Simulation summary

Experimentally, unstrained K2GeF6 (P-3m1) has a volume of 14.13 Å³/atom (diffraction). According to MACE-MPA-0 (machine-learned potential), K$_2$GeF$_6$ (space group P$\bar{3}$m1, trigonal) ((0001) in-plane biaxial strain of -1.2%) has an average volume per atom of 15.0 A^3/atom.
According to r2SCAN meta-GGA, Nb4ZrC4 (space group I4/m) has an average volume per atom of 12.8 A^3/atom.
According to r2SCAN meta-GGA, Mn$_5$Fe (space group Cm, monoclinic) has an average volume per atom of 10.3 A^3/atom.
According to DFT (PBEsol), Mg$_2$TaPt$_4$Si$_3$ (space group P$\bar{4}$m2, tetragonal) has an average volume per atom of 16.7 A^3/atom.